Simulation summary

A15 Mo3Ir, at p = 2.5 GPa; MACE-MPA-0 (machine-learned potential) (remark: without LO-TO splitting); highest-frequency Γ mode without LO–TO splitting 171 cm^-1
PtZnAgSb [F-43m, no. 216]; SevenNet-0 (machine-learned potential) (remark: without LO-TO splitting); highest-frequency Γ mode without LO–TO splitting 103 cm^-1
Sc2ZnO4 [R3m], at 12 GPa; DFT (r2SCAN) (remark: without LO-TO splitting); highest-frequency Γ mode without LO–TO splitting 725 cm^-1
MgSO4 [Cmcm]; DFT (PBEsol) (remark: without LO-TO splitting); highest-frequency Γ mode without LO–TO splitting 1225 cm^-1 [experiment: MgSO4 (Pnma): highest zone-centre phonon 1256 cm⁻¹ (powder, Raman spectroscopy)]
Ta3Au2 [I4/mmm, no. 139]; DFT (r2SCAN) (remark: without LO-TO splitting); highest-frequency Γ mode without LO–TO splitting 183 cm^-1
CsK2Sb [Fm-3m]; DFT (r2SCAN) (remark: without LO-TO splitting); highest-frequency Γ mode without LO–TO splitting 110 cm^-1
TaCrC [P3m1]; DFT (PBEsol) (remark: without LO-TO splitting); highest-frequency Γ mode without LO–TO splitting 685 cm^-1
InAl3AsSb3 [R3m, no. 160]; DFT (PBEsol) (remark: without LO-TO splitting); highest-frequency Γ mode without LO–TO splitting 329 cm^-1
Nb [Fddd, no. 70], +1.5% biaxial strain parallel to (010), zero out-of-plane strain; hybrid DFT (HSE06) (remark: without LO-TO splitting); highest-frequency Γ mode without LO–TO splitting 206 cm^-1
alpha-O [C2/m], at 1.5 GPa; BLYP+D3 (remark: without LO-TO splitting); highest-frequency Γ mode without LO–TO splitting 1478 cm^-1
Zr2PbGeS6Se2 [Cm], -0.5% biaxial strain in the (100) plane; rVV10 (remark: without LO-TO splitting); highest-frequency Γ mode without LO–TO splitting 492 cm^-1
Hf3WN4 [Cmmm, no. 65]; MACE-MPA-0 (machine-learned potential) (remark: without LO-TO splitting); highest-frequency Γ mode without LO–TO splitting 485 cm^-1